crystal; symmetry; case; functional; remark; result; experimental value
orthorhombic Sb3N5; Cmcm, orthorhombic; -; mBJ; -; mean electron effective mass 0.13 m_e; -
PbZn3Se2Te2; Cm; -2.4% biaxial strain in the (010) plane; DFT-PBEsol; -; "longest distance from Se to its first shell of neighbours 2.459 Å; strain normal to the (010) plane 2.205 %"; -
orthorhombic In3NAs2; Imm2, orthorhombic; (001) plane strained biaxially by +3%, remaining dimensions unchanged; WC; -; "energy relative to the unstrained cell 19.56 meV/atom; mean in-plane stress, positive in tension 4.116 GPa"; -
Tl; P63/mmc; -; PET-OMAD-S (machine-learned potential); -; volume 29 Å³/atom; volume 28.04 Å³/atom (5 K, diffraction)
MoSeTe; -; two-dimensional crystal; LAK; doubtful; ionization energy 4.8 eV; -
rhombohedral Mn2SbPSe6; R3, rhombohedral; +2.4% biaxial strain parallel to (0001); rVV10; -; strain normal to the (0001) plane -2.380 %; -
orthorhombic Fe3MoLi4P4; Amm2, orthorhombic; -1% biaxial strain parallel to (100); DFT-PBE; -; "density of states within about 0.4 eV of the Fermi level 0.494 states/eV per atom; spin polarisation near the Fermi level -30.41 %; largest spin moment on one atom 1.381 μB; energy relative to the unstrained cell 1.294 meV/atom; mean in-plane stress, positive in tension -1.431 GPa"; -
monoclinic Ni2Hf2GeSi3; Pm, monoclinic; -; DFT (r2SCAN); -; density of states within about 0.2 eV of the Fermi level 0.507 states/eV per atom; -
TaTi3Si4; Pmmm; +1% biaxial strain in the (100) plane; DFT (r2SCAN); -; density of states within about 0.2 eV of the Fermi level 0.563 states/eV per atom; -
RbF; -; two-dimensional crystal, using the CsF cell parameters; DFT-PBEsol; -; ionization energy 5.8 eV; -
trigonal Pt2SnS6; P-3m1, trigonal; -; PBE+D3(BJ); doubtful: the gap is so narrow that the bands may be inverted; mean electron effective mass 0.59 m_e; -
trigonal NdLaO3; P3m1, trigonal; (0001) plane strained biaxially by +1%, remaining dimensions unchanged; SevenNet-0+D3(BJ) (machine-learned potential); -; "energy relative to the unstrained cell 3.062 meV/atom; mean in-plane stress, positive in tension 3.027 GPa"; -
CsCl-type CsI; -; P = 4 GPa; PBE0@PBE; -; computed smallest direct gap 5.579 eV; CsI (B2 (CsCl-type), Pm-3m) at ambient pressure: band gap 6.3 eV
orthorhombic VLi3O4; Pmn21, orthorhombic; -; hybrid DFT (HSE06); -; computed smallest direct gap 5.719 eV; optical gap 3.87 eV (single crystal, UV-visible transmission edge)
Pt5TlAs; P4/mmm; -; MACE-MPA-0 (machine-learned potential); -; volume 17 Å³/atom; -
triclinic HgMgAg2As2S6; P1, triclinic; -; HSE06@PBE; -; computed smallest direct gap 2.565 eV; -
GaSe; -; two-dimensional crystal, uniaxially strained by +0.5% along a shortest lattice vector; DFT (r2SCAN); -; ionization energy 6.1 eV; -
orthorhombic Ni2Co3Si10; Immm, orthorhombic; +3% biaxial strain parallel to (001); SevenNet-l3i5 (machine-learned potential); -; "energy relative to the unstrained cell 12.59 meV/atom; mean in-plane stress, positive in tension 4.776 GPa"; -
tetragonal Si2GeC; P-4m2, tetragonal; uniaxial [110] strain of +1.6%, laterally clamped; DFT-PBE; -; "density of states within about 0.2 eV of the Fermi level 0.182 states/eV per atom; mean Fermi velocity 4.677 10⁵ m/s; energy relative to the unstrained cell 2.227 meV/atom; uniaxial stress, positive in tension 2.808 GPa"; -
monoclinic Ta2AlLuSe8; Cm, monoclinic; -; DFT-PBEsol; -; computed smallest direct gap 0.435 eV; -
trigonal Cd4Mg2Se3Te3; P3m1, trigonal; [11-20] axis strained uniaxially by -1.6%; DFT (r2SCAN); doubtful: the differences between the cells may be largely numerical noise or rounding; hole mass (harmonic mean over directions) 0.336 m_e; -
orthorhombic Nb2CN; Imm2, orthorhombic; -; DFT (r2SCAN); -; volume 11 Å³/atom; -
cubic SbK3; -; -; DFT (r2SCAN); -; computed band gap 1.3 eV; band gap 1.4 eV (cubic, p-type photocathode)
OsGe; P213; -; r²SCAN+rVV10; -; computed smallest direct gap 0.499 eV; -
trigonal Hg3Se2Te; P3m1, trigonal; -; DFT (r2SCAN); -; volume 31 Å³/atom; -
rhombohedral Sn2CuAuNi4; R-3m, rhombohedral; +4.5% biaxial strain parallel to (0001); DFT (LDA); -; density of states within about 0.2 eV of the Fermi level 0.557 states/eV per atom; -
orthorhombic ordered RbCl0.75Br0.25; Pmmm, orthorhombic; using the Cs4Cl3Br cell parameters; DFT-PBE; -; computed smallest direct gap 3.886 eV; -
cubic CoSrO3; -; -; DFT-PBE; -; net magnetic moment 0.5 μB/atom; saturation moment per atom 0.5 μB (cubic perovskite)
tetragonal PbCuBaO4; I4mm, tetragonal; +1.5% biaxial strain parallel to (100); PET-MAD-S 1.6 (machine-learned potential); -; volume 14 Å³/atom; -
α-TeO2; P41212, tetragonal; [110] axis strained uniaxially by -2.4%; DFT-PBEsol; -; mean electron effective mass 0.76 m_e; -
HfSiC2; R3m; -; DFT-PBEsol; -; volume 13 Å³/atom; -
trigonal Cu2Ag; P-3m1, trigonal; -; DFT-PBEsol; -; formation energy 0.1 eV/atom; -